Calculated properties

Compound & Symmetry & System & expt. & Method & Remark & Result \\
\hline
cesium lead thallium chloride (CsPbTlCl6) & P312, #149 & -1% (11-20) biaxial strain & - & r²SCAN+SOC & - & strain energy 0.177 meV atom⁻¹; mean in-plane stress (negative in compression) -0.072 GPa \\
rhombohedral perovskite lanthanum gallate & - & +2.4% (0001) biaxial strain & - & r²SCAN & - & strain energy 16.02 meV atom⁻¹; mean in-plane stress (negative in compression) 8.802 GPa \\
sodium lithium hydride (Na3LiH4) & Pm-3m, #221 & - & - & WC & - & effective mass of electrons 0.64 m_0 \\
Se2 Sn1 Te2 Ti1 & C2/m, #12 & - & - & HSE & doubtful: it includes the strain energy of another functional's geometry & E_form -0.6 eV/atom \\
lanthanum silver oxide (La2Ag2O5) & C2/m, #12 & pressure: 4 GPa & - & HSE12s & - & cell volume per atom 15 Å³/atom \\
rubidium lithium iridium bromide (Rb2LiIrBr6) & P-3m1, #164 & -2.4% (11-20) biaxial strain & - & r²SCAN & without LO-TO splitting & ω_max(Γ) 292 cm⁻¹ \\
Hg5 S4 Se1 & R3m, #160 & - & - & MACE-MPA-0 (machine-learned potential) & - & cell volume per atom 28 Å³/atom \\
TiPtAl5 & P4/mmm & - & - & SCAN & - & E_form -0.7 eV/atom \\
BiMoN3 & Pmc21 & - & - & HSE & without LO-TO splitting & ω_max(Γ) 962 cm⁻¹ \\
VCr7 intermetallic & I4/mmm, #139 & - & - & GGA-PBEsol & - & E_form 0.0 eV/atom \\
HfZr2C3 & P3m1 & +0.8% biaxial strain in the (0001) plane & - & GGA-PBEsol & - & lowest ω_opt(Γ) (< 0 if imaginary) 75.56 cm⁻¹ \\
TaCoGe & P63mc & - & - & GGA-PBEsol & doubtful & ħω_p (directional average) 1.539 eV; unscreened plasma frequency along c 1.125 eV \\
vanadium niobium tungsten carbide (VNbWC3) & I4mm, #107 & uniaxial strain ∥ [100]: +0.5% & - & WC & - & electronic DOS in a window of about ±0.2 eV centered on the Fermi energy 0.479 states/eV per atom \\
Br2 I4 K2 Na1 Rh1 & C2/m, #12 & - & - & MACE-MPA-0+D3(BJ) (machine-learned potential) & without LO-TO splitting & ω_max(Γ) 219 cm⁻¹ \\
cesium rubidium silver selenide (CsRbAg2Se2) & P4mm, #99 & - & - & r²SCAN+D3(BJ) & - & cell volume per atom 29 Å³/atom \\
KNa2H3F6 & C2/m & - & - & r²SCAN & - & mean bond length at the K site for 6-fold coordination 2.629 Å; mean bond length at the Na site for 6-fold coordination 2.306 Å \\
Ga3 Ge4 In1 O14 & R-3m, #166 & - & - & r²SCAN & - & cell volume per atom 10 Å³/atom \\
Cd1 Se2 Te1 Zn2 & P3m1, #156 & - & - & r²SCAN & - & E_form -0.7 eV/atom \\
As3 Cd2 Ge1 P1 Si1 & P1, #1 & - & - & r²SCAN & - & cell volume per atom 24 Å³/atom \\
Sr2HfS4 & Pbam & +0.5% uniaxial strain along [010] & - & r²SCAN & - & strain energy 0.093 meV atom⁻¹; σ (uniaxial, tension positive) 0.240 GPa \\
NaNCO & R3m & - & formation enthalpy -405 kJ/mol (298.15 K, critically evaluated thermochemical data) & RPA@r²SCAN & - & E_form -1.0 eV/atom \\
sodium silver fluoride (Na2AgF3) & Immm, #71 & - & - & r²SCAN & - & effective mass of electrons 0.56 m_0 \\
Ti2PtPdGa2 & P-6m2 & - & - & HSE & - & electronic DOS in a window of about ±0.2 eV centered on the Fermi energy 0.429 states/eV per atom \\
TaRe3S4Se4 & P3m1 & - & - & r²SCAN+D3(BJ) & - & computed bandgap energy 0.0 eV \\
C1 Ge3 Si2 & Imm2, #44 & - & - & MS-B86bl & - & cell volume per atom 18 Å³/atom \\
zinc-blende indium phosphide & - & - & volume 25.03 Å³/atom (diffraction) & Vashishta (force field) & - & cell volume per atom 25 Å³/atom \\
barium niobium nickel arsenide (BaNbNiAs2) & I-4m2, #119 & - & - & GGA-PBEsol & - & basal-plane ρλ 18.78 10⁻¹⁶ Ω m²; ρλ along the c-axis 26.28 10⁻¹⁶ Ω m²; Poisson's ratio (Hill) 0.310; longitudinal sound velocity vl (polycrystalline) 4.160 km s⁻¹; S-wave velocity of the polycrystalline material 2.184 km s⁻¹; Debye characteristic temperature from elastic data 262.1 K \\
Al1 As1 B1 Sb1 & Pmm2, #25 & uniaxial strain ∥ [001]: +4.5% & - & PET-OMat-S (machine-learned potential) & - & strain energy 12.19 meV atom⁻¹; σ (uniaxial, tension positive) 4.072 GPa \\
MgSiF6 & Fm-3m & - & - & r²SCAN+D4 & - & total (electronic + ionic) dielectric constant 4 \\
N1 P3 Sc4 & Pm-3m, #221 & - & - & HSE & - & Debye characteristic temperature from elastic data 625.1 K \\
AgCuBr6 & R-3 & - & - & rVV10 & doubtful: it includes the strain energy of another functional's geometry & E_form -0.4 eV/atom \\
Al2 B3 N4 P1 & Imm2, #44 & - & - & r²SCAN & - & S-wave velocity of the polycrystalline material 7.529 km s⁻¹; Debye characteristic temperature from elastic data 1199 K \\